When tetragonal NaBeP (space group P4/nmm) is calculated with PET-OMat-S+D3(BJ) (machine-learned potential), the lowest ω_opt(Γ) (< 0 if imaginary) is 159.7 cm⁻¹, the directionally averaged lattice thermal conductivity κ_L at 300 K is 11.84 W/m·K, the phonon thermal conductivity κ_ph in the plane normal to c at 300 K is 14.83 W/m·K, the κ_ph ∥ c at 300 K is 5.859 W/m·K and the Tr(κ_L)/3 at 300 K with zero isotopic mass variance is 11.84 W/m·K.
We ran r2SCAN+rVV10 on trigonal Ti2S3Te (space group P3m1) and found that its N(E) within ~0.2 eV of E_F is 0.378 states/eV per atom, its G_Hill is 19.16 GPa, its VRH Young's modulus is 48.88 GPa, its C11 is 119.2 GPa, its C12 is 28.62 GPa and its C13 is 11.11 GPa.
When half-Heusler HfIrAs (space group F-43m) is calculated with HSE06, the calculated lowest direct bandgap is 0.256 eV.
When trigonal Cd2BeS2Te (space group P3m1) is calculated with r2SCAN, the V/N is 24.6 Å³/atom.
When tetragonal La2GaTe (space group P4/mmm) is calculated with HSE06 (remark: without LO-TO splitting), the highest Γ-point phonon frequency is 158 cm⁻¹.
We ran LDA on LiZr3 (space group Pmmn) (remark: doubtful: it includes the strain energy of another functional's geometry) and found that its formation energy per atom is 0.23 eV/atom.
We ran optPBE-vdW on orthorhombic InGaNSb (space group Pmn2_1) and found that its V/N is 22.3 Å³/atom.
When tetragonal WAgPtNi (space group I-4m2) is calculated with PBEsol+DMFT, the largest paramagnetic-state d-shell local moment at long times is 0.068 μB, the largest instantaneous d-shell magnetic moment is 1.034 μB and the ratio of the quasiparticle effective mass to the band mass is 1.101.
When tetragonal Sc2SiSe (space group P4/mmm) is calculated with optB88-vdW (remark: doubtful: it includes the strain energy of another functional's geometry), the formation energy per atom is -1.25 eV/atom.
When CaCdSn2O6 (space group Imm2) is calculated with r2SCAN (remark: without LO-TO splitting), the highest Γ-point phonon frequency is 743 cm⁻¹.
When CsAcTeSe (space group R3m) (+0.5% uniaxial strain along [11-20]) is calculated with HISS, the calculated lowest direct bandgap is 3.302 eV.
We ran HSE06 on rhombohedral CuGePS (space group R3m) and found that its formation energy per atom is -0.30 eV/atom.
We ran r2SCAN on B19 TiAu (space group Pmma) (-3% biaxial strain in the (100) plane, other dimensions held) (remark: without LO-TO splitting) and found that its highest Γ-point phonon frequency is 244 cm⁻¹.
When orthorhombic Hf2VIrO8 (space group Cmm2) is calculated with PET-MAD-S 1.6 (machine-learned potential), the compression modulus is 225 GPa.
We ran HSE06 on cubic BeZn3Se4 (space group P-43m) and found that its V/N is 21.5 Å³/atom.
We ran HSE12s on cubic Ti2PdAu (space group Fm-3m) and found that its calculated E_gap is 0.00 eV.
We ran HSE06 on tetragonal Ga2PSb (space group I-42d) and found that its mass per unit volume is 5.003 g/cm3, its average nearest-neighbour interatomic distance is 2.451 Å, its cell parameter a is 5.805 Å, its cell length c is 11.51 Å and its average nearest-neighbor distance around P (CN = 4) is 2.389 Å.
We ran PBEsol on rhombohedral CsBrF2 (space group R-3m) and found that its static relative permittivity is 7.9.
When tetragonal TiAg (space group P4/mmm) is calculated with r2SCAN (remark: without LO-TO splitting), the highest Γ-point phonon frequency is 213 cm⁻¹.
We ran DD-RSH-CAM on hexagonal InAl3Se4 (space group P6_3mc) and found that its calculated lowest direct bandgap is 2.714 eV.
When orthorhombic Ag2CdSiS4 (space group Pmn2_1) (shear strain of +1.2% between the [010] and [100] directions) is calculated with HSE06, the calculated lowest direct bandgap is 2.212 eV, the strain energy E_s is 0.163 meV per atom and the shear stress component is 0.191 GPa. Experimentally, unstrained Ag2CdSiS4 (Pmn21) has a band gap of 2.56 eV (powder, diffuse reflectance).
We ran PET-OMAD-S (machine-learned potential) on Mo5NbRh2 (space group P-4m2) and found that its lowest ω_opt(Γ) (< 0 if imaginary) is 99.46 cm⁻¹.
When tetragonal TiRuPtAl (space group P4mm) is calculated with r2SCAN, the C13 is 139.0 GPa, the C33 is 407.4 GPa, the C44 is 93.11 GPa, the polycrystalline Poisson's ratio ν (Hill average) is 0.316, the longitudinal sound velocity v_l (polycrystalline) is 5.646 km s⁻¹ and the transverse elastic wave velocity in the polycrystal is 2.927 km s⁻¹.
When monoclinic Rb2LaBiTe4 (space group P2/m) is calculated with PET-OMAD-S (machine-learned potential), the formation energy per atom is -0.94 eV/atom.
When hexagonal LiBa2AgP2 (space group P-6m2) is calculated with HSE06, the formation energy per atom is -0.94 eV/atom.
When orthorhombic CdHg2S3 (space group Cmc2_1) is calculated with PBEsol, the G_Hill is 16.07 GPa, the VRH Young's modulus is 44.28 GPa, the polycrystalline Poisson's ratio ν (Hill average) is 0.378, the longitudinal sound velocity v_l (polycrystalline) is 3.488 km s⁻¹, the transverse elastic wave velocity in the polycrystal is 1.547 km s⁻¹ and the Debye temperature Θ_D from the average sound velocity is 177.5 K.
We ran PET-OMat-S (machine-learned potential) on tetragonal Pd4Mg3Al (space group I4/mmm) and found that its compression modulus is 105 GPa.
When InNbO4 (space group P2/c) is calculated with HSE06, the V/N is 12.0 Å³/atom. Experimentally, InNbO4 (P2/c) has a volume of 11.96 Å³/atom (diffraction).
When CaNiC2 (space group Amm2) is calculated with rev-vdW-DF2 (remark: doubtful: it includes the strain energy of another functional's geometry), the formation energy per atom is -0.26 eV/atom.
When monoclinic CuAgHgSnSe2Te2 (space group C2) (biaxially strained by +1.6% in the (010) plane) is calculated with PET-OMat-S (machine-learned potential), the V/N is 30.3 Å³/atom.
We ran HISS on rhombohedral LuOsH6 (space group R-3m) and found that its net spin moment is 0.12 Bohr magnetons per atom.
We ran PBEsol on monoclinic In3GaN2As2 (space group Cm) (biaxially strained by -0.5% in the (010) plane) and found that its V/N is 19.5 Å³/atom.